{"compound": "Pt2Pd3Cu", "space_group": "P4/mmm, #123", "method": "PBEsol", "bulk modulus K [GPa]": 226}
{"compound": "Tl3GaAlSb5", "space_group": "Imm2, #44", "system": "(010) plane strained biaxially by +0.8%", "method": "r²SCAN", "lattice parameter along the a axis [Å]": 4.601, "unit-cell parameter b [Å]": 4.539, "lattice constant c [Å]": 32.79, "density [g/cc]": 6.396, "average distance from each atom to its closest neighbor [Å]": 2.778, "minimum first-shell coordination distance d_min of Ga [Å]": 2.710}
{"compound": "Co3CuIn4", "space_group": "P3m1, #156", "method": "r2SCAN+rVV10", "computed band gap [eV]": 0.00}
{"compound": "In4B3P7", "space_group": "Imm2, #44", "system": "P = 3 GPa", "method": "PET-OMat-S (machine-learned potential)", "V/N [Å^3/atom]": 18.4}
{"compound": "Ge9Si2C", "space_group": "P3m1, #156", "method": "HSE06", "electronic DOS in a window of about ±0.4 eV centered on the Fermi energy [states/eV per atom]": 0.052}
{"compound": "51R-SiC", "system": "+1.2% strain applied along the [0001] axis", "method": "r²SCAN", "lattice parameter along the a axis [Å]": 3.075, "lattice constant c [Å]": 129.9, "density [g/cc]": 3.192, "average distance from each atom to its closest neighbor [Å]": 1.887, "minimum first-shell coordination distance d_min of Si [Å]": 1.886, "maximum first-shell Si–neighbour separation r_max [Å]": 1.911, "observed": "unstrained SiC (51R(1), R3m): a = 3.073 Å; unstrained SiC (51R, R3m): density 3.218 g/cm³ (300 K)"}
{"compound": "Hg2Be2S3Te", "space_group": "Cm, #8", "method": "PBEsol", "V/N [Å^3/atom]": 21.3}
{"compound": "anti-Ruddlesden–Popper Ca4As2O", "space_group": "I4/mmm", "system": "-1.5% biaxial strain in the (100) plane", "method": "HSE06", "lattice constant c [Å]": 15.20, "density [g/cc]": 3.480, "average distance from each atom to its closest neighbor [Å]": 2.542, "minimum first-shell coordination distance d_min of O [Å]": 2.238, "maximum first-shell O–neighbour separation r_max [Å]": 2.287, "relative change in the (100) interplanar spacing [%]": 0.621, "observed": "unstrained Ca4As2O (I4/mmm): c = 15.449 Å"}
{"compound": "MgScAlTe4", "space_group": "I-4, #82", "method": "r²SCAN", "computed smallest direct gap [eV]": 1.992}
{"compound": "Ti2VNi3", "space_group": "R-3m, #166", "method": "PET-MAD-S 1.6 (machine-learned potential)", "V/N [Å^3/atom]": 12.8}
{"compound": "Cd4SnSiO8", "space_group": "P2/m, #10", "method": "SevenNet-l3i5+D3(BJ) (machine-learned potential)", "shear modulus (VRH average) [GPa]": 48.49, "polycrystalline Young's modulus (Hill) [GPa]": 131.9, "VRH Poisson's ratio": 0.360, "speed of sound (longitudinal, polycrystalline) [km s⁻¹]": 5.583, "aggregate shear-wave velocity VS [km s⁻¹]": 2.609, "elastic Debye temperature θD [K]": 381.3}
{"compound": "Pb2HgSnS4", "space_group": "R-3m, #166", "method": "PBEsol", "computed band gap [eV]": 0.22}
{"compound": "Rh3Au", "space_group": "Pm-3m", "method": "LDA", "min. optical phonon freq. at Γ (imag. as negative) [cm^-1]": 138.7}
{"compound": "ScPd3", "space_group": "Pm-3m, #221", "system": "cell fixed to that of CmPd3", "method": "r²SCAN", "electronic DOS in a window of about ±0.4 eV centered on the Fermi energy [states/eV per atom]": 0.669}
{"compound": "Mg3ScTe4", "space_group": "Cmmm, #65", "system": "at the lattice parameters of Mg3YTe4", "method": "HSE06", "computed band gap [eV]": 0.00}
{"compound": "Sn7Si4C3", "space_group": "R3m, #160", "method": "PET-OMat-S (machine-learned potential)", "remark": "without LO-TO splitting", "maximum zone-center phonon frequency (no LO-TO splitting) [cm^-1]": 752}